Simulation summary

LaRhPO (P4/nmm) | r2SCAN | atomic volume: 17.5 Å³/atom
Li8Ca5MgSi4N12 (P2/m) | r2SCAN | atomic volume: 10.9 Å³/atom
Ag9Au17Bi (Imm2) | r2SCAN | atomic volume: 17.9 Å³/atom
V6CN (P312) | r2SCAN | atomic volume: 11.5 Å³/atom
TaNb7O20 (Immm) | r2SCAN | atomic volume: 14.2 Å³/atom
BaMgTe2 (R-3m) | r2SCAN+rVV10 | atomic volume: 33.9 Å³/atom
PdAsSe (P213) | r2SCAN | atomic volume: 19.3 Å³/atom [experimental value: volume 18.87 Å³/atom (diffraction)]
CsBe2Al7V2O18 (R-3m) | r2SCAN | atomic volume: 11.1 Å³/atom
TiWC2 (R3m) | r2SCAN | atomic volume: 10.3 Å³/atom
LaAsO4 (I41/a) | r2SCAN | atomic volume: 13.3 Å³/atom
ZnBe6O7 (R3) | HSE06 | atomic volume: 7.4 Å³/atom
Zr2TeS3 (P-3m1) | r2SCAN+rVV10 | atomic volume: 25.4 Å³/atom
MnP-type MoAs (Pnma) | r2SCAN | atomic volume: 16.3 Å³/atom
TiClF3 (I41/a) | r2SCAN | atomic volume: 21.0 Å³/atom
Ac4AsSe3 (Pm-3m) | r2SCAN | atomic volume: 31.9 Å³/atom
IrSiAs (Pmn21) | r2SCAN | atomic volume: 16.3 Å³/atom